First-principles data

MEAM (force field) run on Mn5Fe2Co3 (space group No. 123), (100) plane strained biaxially by -2% finished: volume = 11.6 Å³/atom
GGA-PBEsol run on Ba2LaAcO4Cl2 (space group No. 38) finished: volume = 22.8 Å³/atom
r2SCAN meta-GGA run on V5CoSi2 (space group No. 115) finished: lattice constant a = 4.608 Å, lattice constant c = 4.634 Å, density = 6.241 g/cm³, mean distance to the nearest neighbour = 2.375 Å, shortest distance from Si to its first shell of neighbours = 2.576 Å, longest distance from Si to its first shell of neighbours = 2.596 Å
SOGGA run on MnFe2MgN (space group No. 123) finished: lowest optical phonon at the zone centre (negative if imaginary) = 174.3 cm⁻¹
r2SCAN meta-GGA run on NbCo4Pt (space group No. 216), (001) plane strained biaxially by +1.5% finished: density of states within about 0.2 eV of the Fermi level = 1.003 states/eV per atom, spin polarisation near the Fermi level = -65.99 %, largest spin moment on one atom = 1.910 μB
r2SCAN meta-GGA run on Mo3Se2S2 (space group C2/m), on the lattice of Bi3Se2S2 finished: mean distance to the nearest neighbour = 2.624 Å, mean distance from the Mo site to its 6 nearest neighbours = 2.898 Å
MGGAC run on rhombohedral S, (0001) plane strained biaxially by +1.5% (remark: doubtful) finished: hole mass (harmonic mean over directions) = 2.931 m_e
SCAN+rVV10 run on NbCoNi (space group Cmcm) finished: energy of formation = -0.17 eV/atom
MACE-MPA-0 (machine-learned potential) run on MgMn4Se2Te3 (space group I-4m2) finished: bulk modulus = 41 GPa
r2SCAN meta-GGA run on Al2NP (space group No. 160), at 6 gigapascals finished: lattice constant a = 3.400 Å, lattice constant c = 17.16 Å, density = 2.869 g/cm³, mean distance to the nearest neighbour = 2.000 Å, shortest distance from P to its first shell of neighbours = 2.218 Å, longest distance from P to its first shell of neighbours = 2.302 Å
DFT-LDA run on NaAgC2N2 (space group R-3m) finished: volume = 15.4 Å³/atom; vs measured: NaAgC2N2 (C2/c): volume = 17.61 Å³/atom (diffraction)
GGA-PBEsol run on Cd2In3MnS8 (space group R-3m), on the lattice of Mg2In3MnS8 finished: reflectance at 589 nm = 27.82 %, refractive index at 589 nm = 3.035, extinction coefficient at 589 nm = 0.734, refractive index at 193 nm = 2.116, extinction coefficient at 193 nm = 2.013